YScAl2O6 in P-3m1, No. 164 by mBJ -> theoretical band gap 5.42 eV
MgPbTi2O6 in I4mm, No. 107 by PBE -> density 5.114 g/cm³, mean distance to the nearest neighbour 1.940 Å, lattice constant a 5.369 Å, lattice constant c 9.532 Å, mean distance from the Mg site to its 4 nearest neighbours 2.021 Å
Fe2Co5 in I4/mmm by PET-OMat-S (machine-learned potential) -> bulk modulus 157 GPa
hafnium silicate in F-43m, No. 216 by PBEsol -> volume 23.0 Å³ per atom [expt.: HfSiO4 (I41/amd): volume 10.73 Å³/atom (diffraction)]
Mg4Zn3O7 in R-3m, No. 166, -1.5% uniaxial strain along [1-100] by r2SCAN -> theoretical smallest direct gap 2.622 eV
Ag2CdSn in P3m1, No. 156 by PBE -> volume 21.6 Å³ per atom
LaYAl2O6 in I-42m by PBEsol -> formation energy -3.38 eV per atom
B2 CoFe in Pm-3m, No. 221, +2.4% uniaxial strain along [001] by LDA -> volume 10.6 Å³ per atom [expt.: unstrained CoFe (Pm-3m): volume 11.66 Å³/atom (diffraction)]
open-framework silicon (Si24) in Cmcm, No. 63 by spline MEAM (force field) -> bulk modulus 109 GPa [expt.: bulk modulus 91 GPa (powder, synchrotron X-ray diffraction in a diamond anvil cell)]
W3MoS6Se2 in Imm2 by PBE+D3(BJ) (remark: doubtful) -> mean electron effective mass 0.58 electron masses
dihafnium nitride in P4_2/mnm, No. 136, +1.2% biaxial strain in the (001) plane by SevenNet-l3i5 (machine-learned potential) (remark: without LO-TO splitting) -> highest zone-center phonon frequency 451 cm⁻¹
ZrCu3O4 in P2/m, at 1.5 GPa by r2SCAN -> lattice constant a 5.457 Å, lattice constant b 3.172 Å, lattice constant c 6.036 Å, density 5.730 g/cm³, mean distance to the nearest neighbour 1.887 Å, mean distance from the Zr site to its 6 nearest neighbours 2.092 Å